Calculated properties

Formula, Space group, System, expt., Functional, Remark, Result
chalcopyrite magnesium silicon arsenide, I-42d, -, -, hybrid DFT (HSE06), -, volume per atom 23 Å3/atom
cubic Mo4GaTe4Se4, F-43m, -, -, MS1, -, net magnetic moment μ 0.1 μB per atom
L10 VRh, -, [100] axis strained uniaxially by +1%, -, PET-OMat-S (machine-learned potential), -, total energy per atom referenced to zero strain 1.159 meV atom⁻¹; applied uniaxial stress (σ > 0 for tension) 2.751 GPa
monoclinic perfluoropentacene, C2/m, at 8 gigapascals, "C22F14 (P21/c): band gap = 2.5 eV (film, 10 nm)", DD-r2SCANH, -, calculated min. direct gap 3.715 eV
orthorhombic MgCdZnHgTe4, Pmm2, [010] axis strained uniaxially by -2%, -, mBJ, -, electron effective mass m* 0.16 m_0
rhombohedral Sc3Ag3VS8, R-3m, using the Sc3Ag3VSe8 cell parameters, -, HISS, -, net magnetic moment μ 0.1 μB per atom
monoclinic HfNb2MoC4, C2/m, [001] axis strained uniaxially by -0.75%, -, DFT (r2SCAN), -, volume per atom 11 Å3/atom
orthorhombic MnFe3N4, Pmm2, -, -, DFT (r2SCAN), -, theoretical density 6.178 g/cm3; mean nearest-neighbour distance 1.809 Å
Ge2Bi2Te5, -, freestanding sheet, -, DFT-LDA, -, hole effective mass (harmonic mean over directions) 0.466 m_0
orthorhombic Li2CuTaSe2S2, Fmm2, -, -, hybrid DFT (HSE06), -, calculated min. direct gap 2.635 eV
orthorhombic K2BaIrO5, Immm, at 4 gigapascals, -, r2SCAN-L, -, electronic DOS in a window of about ±0.2 eV centered on the Fermi energy 0.695 states/eV per atom
orthorhombic La4NiO8, Cmmm, applied [010]–[001] shear of +4.5%, -, DFT-LDA, "doubtful: the cells may differ in a second way, such as a distortion that only some of them made, so their differences needn't come from the stated change", calculated energy band gap 0.8 eV